DFT results

chalcopyrite CdGeAs2 [No. 122], (001)-plane biaxial strain: +0.75% by SCAN -> average volume per atom 25.3 Å^3/atom
Ru2CoNiSi8 [No. 160] by GGA-PBEsol -> average volume per atom 13.7 Å^3/atom
MgCdZnO3 [No. 156], (0001)-plane biaxial strain: -3% by PET-OMat-S (machine-learned potential) -> average volume per atom 10.7 Å^3/atom
ScMg2Se3F [No. 187], (0001)-plane biaxial strain: -1.5% by GGA-PBEsol -> average volume per atom 17.7 Å^3/atom
ZrMoSi2 [No. 166] by DFT-LDA -> average volume per atom 16.6 Å^3/atom
Mn6PbGeC2 [P4/mmm] by GGA-PBE -> average volume per atom 11.7 Å^3/atom
ScCrMn [No. 38] by GGA-PBE -> average volume per atom 14.4 Å^3/atom
beta-NaFeO2-type LiInSe2, (010)-plane biaxial strain: -3% by WC -> average volume per atom 25.7 Å^3/atom
Nb2CrSe4 [No. 12] by r²SCAN (remark: doubtful) -> average volume per atom 18.9 Å^3/atom [experimental value: volume = 19.17 Å³/atom (diffraction)]
MnFe2Ni3 [No. 47] by GGA-PBEsol -> average volume per atom 10.7 Å^3/atom
MgZnO2 [No. 8], (010)-plane biaxial strain: -1% by DFT-LDA -> average volume per atom 11.5 Å^3/atom
ZnCdTe2 [No. 123] by PET-OMat-S (machine-learned potential) -> average volume per atom 26.7 Å^3/atom
PbHgSSe [R3m] by SevenNet-0 (machine-learned potential) -> average volume per atom 27.5 Å^3/atom
LaTiO3 [No. 156] by MACE-MPA-0 (machine-learned potential) -> average volume per atom 13.6 Å^3/atom [experimental value: LaTiO3 (Pm-3m): volume = 12.05 Å³/atom (diffraction)]
Si5GeP8 [Cc] by PET-MAD-S 1.6 (machine-learned potential) -> average volume per atom 20.9 Å^3/atom
1T-PtTe2, (10-10)-plane biaxial strain: +1% by rev-vdW-DF2 -> average volume per atom 26.3 Å^3/atom [experimental value: unstrained PtTe2 (P-3m1): volume = 24.43 Å³/atom (diffraction)]
Ta3Co8Al [No. 160] by PET-OMat-S (machine-learned potential) -> average volume per atom 12.4 Å^3/atom
Zr3HfO8 [Pmm2], +1.5% uniaxial strain along [100] by GGA-PBEsol -> average volume per atom 11.1 Å^3/atom
GaAl3N4 [No. 6], ordered, space group Pm, 38% unlike pairs by PET-OMat-S (machine-learned potential) -> average volume per atom 10.9 Å^3/atom
RbGaOSe [No. 25] by MACE-MPA-0 (machine-learned potential) -> average volume per atom 24.0 Å^3/atom
Y2TaNbO8 [No. 21], uniaxial strain ∥ [001]: -1.2% by GGA-PBE -> average volume per atom 14.9 Å^3/atom
Yb [No. 225] by GGA-PBE (remark: doubtful) -> average volume per atom 34.7 Å^3/atom [experimental value: Yb (P63/mmc): volume = 41.63 Å³/atom (diffraction)]
PbAl2HfO6 [Imm2] by GGA-PBE -> average volume per atom 10.9 Å^3/atom
PtPdSi [F-43m] by DFT-LDA -> average volume per atom 14.8 Å^3/atom
Ge4Si3C3 [No. 160] by GFN1-xTB (tight binding) -> average volume per atom 16.9 Å^3/atom
Si3P4 [No. 176], at a pressure of 2 GPa by PBE+D3(BJ) -> average volume per atom 20.9 Å^3/atom
Ge3Sn2Se2Te3 [No. 107], at a pressure of 2 GPa by GGA-PBE -> average volume per atom 27.2 Å^3/atom
In3Ga5N4As4 [No. 156], uniaxial strain ∥ [1-100]: -1.5% by GGA-PBE -> average volume per atom 19.0 Å^3/atom
LuTaO4 [No. 115], at a pressure of 4 GPa by PET-OMAD-S (machine-learned potential) -> average volume per atom 10.8 Å^3/atom [experimental value: LuTaO4 (P2/c) at ambient pressure: volume = 11.92 Å³/atom (diffraction)]
HfMo3N4 [No. 164], (0001)-plane biaxial strain: -3% by GGA-PBE -> average volume per atom 10.1 Å^3/atom
Cd6SSe5 [No. 156] by DFT-LDA -> average volume per atom 26.4 Å^3/atom
1T-TiSe2, (0001)-plane biaxial strain: -0.8% by DFT-LDA -> average volume per atom 20.1 Å^3/atom [experimental value: unstrained TiSe2 (P-3m1): volume = 21.80 Å³/atom (diffraction)]